DFT results

[HSE06] intermetallic CoSn₂ (Fm3̄m, no. 225), (001)-plane biaxial strain: +1%: computed band gap = 0.0 eV
[optB88-vdW] fct CoPt, +2% [001] uniaxial strain: mean atomic volume = 14 Å^3/atom; vs experiment: unstrained CoPt (P4/mmm): volume = 13.34 Å³/atom (diffraction)
[HISS+SOC] Ta₂SiB (P6₃/mmc, no. 194): DOS within ~0.2 eV of E_F = 0.322 states/eV per atom
[PET-OMAD-S (machine-learned potential)] La2Ag2O5 (C2/m), at 2 GPa: mean atomic volume = 15 Å^3/atom
[r2SCAN] Mg₂ZnCdTe₄ (magnesium zinc cadmium telluride) (Pm, no. 6), (001)-plane biaxial strain: +2.4% (remark: without LO-TO splitting): ω_max(Γ) = 250 cm^-1
[PBEsol] α-Zr (P6₃/mmc, no. 194): mass density = 6.744 g/cc, average nearest-neighbour interatomic distance = 3.151 Å, unit-cell edge length a = 3.184 Å, lattice parameter c = 5.118 Å, avg. distance from Zr to its 12 NNs = 3.167 Å; vs experiment: density = 6.57 g/cm³ (hcp, 293 K), a = 3.231 Å (α, hP2)
[HSE06] intermetallic NbMo₃ (P4₂/mmc, no. 131): computed band gap = 0.0 eV
[PET-OMAD-S+D3(BJ) (machine-learned potential)] AlBAs₂ (P4̄m2, no. 115): direction-averaged lattice contribution to the thermal conductivity at room temperature = 77.03 W/m·K, phonon thermal conductivity perpendicular to the c-axis at room temperature = 84.82 W/m·K, lattice contribution to the c-axis thermal conductivity at room temperature = 61.45 W/m·K, average lattice thermal conductivity of the isotopically pure crystal at room temperature = 78.00 W/m·K
[PBEsol] hcp Co (P6₃/mmc, no. 194): DOS within ~0.4 eV of E_F = 0.997 states/eV per atom, spin polarisation near the Fermi level = -43.14 %, highest spin magnetic moment among all atomic sites = 1.619 Bohr magnetons; vs experiment: ordered moment = 1.71 μB (powder, for Co)
[HSE06+D3(BJ)] In₃N₂ (indium nitride) (R3̄m, no. 166): bulk modulus = 133 GPa
[r2SCAN] Hf₃CN₂ (Immm, no. 71): ρ(300 K) = 13 μΩ cm
[HSE12s+SOC] Pb4SnS3Se2 (Imm2), -1% biaxial strain in the (100) plane: computed band gap = 0.2 eV
[HSE06] AlGaPN (I-4m2): DOS within ~0.4 eV of E_F = 0.220 states/eV per atom, highest Γ-point phonon frequency of the simulation cell = 490.9 cm^-1
[r2SCAN] MgHg₃SeTe₃ (R3m, no. 160), +1.6% equibiaxial strain in (0001), other strain components zero: minimum optical phonon frequency ω_min at the Γ point (imaginary modes negative) = 16.79 cm^-1
[r2SCAN+rVV10] 4H-SnS₂, at 1.5 GPa: mean atomic volume = 22 Å^3/atom
[HISS] Al₅N₂Sb₃ (Imm2, no. 44): mean atomic volume = 19 Å^3/atom